GLLB-SC run on zinc telluride (ZnTe) (space group P63mc) finished: computed band gap = 1.8 eV [experiment: ZnTe (F-43m): band gap = 2.2 eV (approximate)]
r2SCAN run on wurtzite CuCl (space group P63mc) finished: computed band gap = 1.0 eV [experiment: CuCl (γ, F-43m): band gap = 3.39 eV]
PBE run on Sc4InN5 (space group R-3m) finished: computed band gap = 0.4 eV
rVV10 run on LaTe2 (space group P4/nmm) finished: computed band gap = 0.0 eV
r2SCAN run on KLaO2 (space group P63/mmc), at 1.5 GPa finished: computed band gap = 1.6 eV
PBEsol run on NiCo2Mo2 (space group I4/mmm), ε_biax = +2.25% in the (110) plane, all other strains zero finished: computed band gap = 0.0 eV
B3LYP run on Na2TaNbO6 (space group Fm-3m) finished: computed band gap = 3.5 eV
AM05 run on willemite-II trisilicon tetranitride, (001) plane strained biaxially by +3% finished: computed band gap = 3.7 eV [experiment: unstrained Si3N4 (amorphous): band gap = 5.0 eV (approximate value)]
WC run on In2AsSb (space group P-4m2) finished: computed band gap = 0.0 eV [experiment: InAs0.50Sb0.50 (alloy, zinc blende, F-43m): band gap = 0.11 eV (film, 5 K, magneto-infrared transmission)]
HSE06@PBE run on SnGeSeTe (space group Pmn21), uniaxial [001] strain of -1% finished: computed band gap = 0.5 eV
r2SCAN+D3(BJ) run on ReNb2WS8 (space group Pmm2) finished: computed band gap = 0.0 eV
PBE run on BiScSb2Se2Te4, free-standing 2D crystal, ε = +3% along the shortest lattice translation, zero transverse strain finished: computed band gap = 0.8 eV
SCAN run on La2YAlO6 (space group P3m1) finished: computed band gap = 3.2 eV
HSEsol run on c-elemental silicon finished: computed band gap = 1.1 eV [experiment: band gap = 1.1 eV (diamond cubic)]
HSE06@PBE run on Zn2CdMgS4 (space group Amm2), (010) plane strained biaxially by +2.4% finished: computed band gap = 2.7 eV
HSE06 run on calcium difluoride (CaF2) (space group Fm-3m) finished: computed band gap = 9.1 eV [experiment: band gap = 12.1 eV (bulk)]
HSE06 run on graphite (carbon) (space group P63/mmc), ε_biax = +1% in the (0001) plane, all other strains zero finished: computed band gap = 0.0 eV [experiment: unstrained C (graphite, P63/mmc): band gap = 0.0 eV (0 K)]
PBEsol run on Sn2Cu2AuAg3 (space group Pm), (010) plane strained biaxially by +3% finished: computed band gap = 0.0 eV
PBEsol run on TaScSr2O6 (space group Pmm2) finished: computed band gap = 1.4 eV
GW (G₀W₀@PBE) run on ZnMgO2 (space group P-4m2) finished: computed band gap = 3.6 eV [experiment: Mg0.5Zn0.5O (alloy): band gap = 4.5 eV (film, metastable solid solution)]
GW (G₀W₀@PBE) run on MoSeTe (space group P63mc), +1% biaxial strain in the (0001) plane finished: computed band gap = 0.9 eV
HSE06@PBE run on W2SSe3 (space group P3m1), (0001) plane strained biaxially by +1.5% finished: computed band gap = 1.2 eV
PBEsol run on cadmium aluminum sulfide (CdAl2S4) (space group Fd-3m), keeping the ZnAl2S4 lattice finished: computed band gap = 2.5 eV [experiment: unstrained CdAl2S4 (I-4): band gap = 3.82 eV (single crystal, 295 K, transmittance and reflectance)]
optB88-vdW run on HfTiN (space group Cmmm), -1% uniaxial strain along [100] finished: computed band gap = 0.0 eV